Experiment gives FePd3 (Pm-3m) a C44 of 90 GPa (L12 ordered (Cu3Au type), 80 K) and an ordered moment of 2.73 μB (ordered AuCu3 type, for Fe). At the PBE level, L12 FePd3 shows an elastic stiffness coefficient c12 of 142.2 GPa, an elastic stiffness coefficient c44 of 93.88 GPa, a maximum site-projected spin moment of 3.255 Bohr magnetons, a VRH Poisson's ratio of 0.324, a polycrystalline P-wave velocity of 4.970 km s⁻¹ and a transverse sound velocity vt of the polycrystalline aggregate of 2.539 km s⁻¹.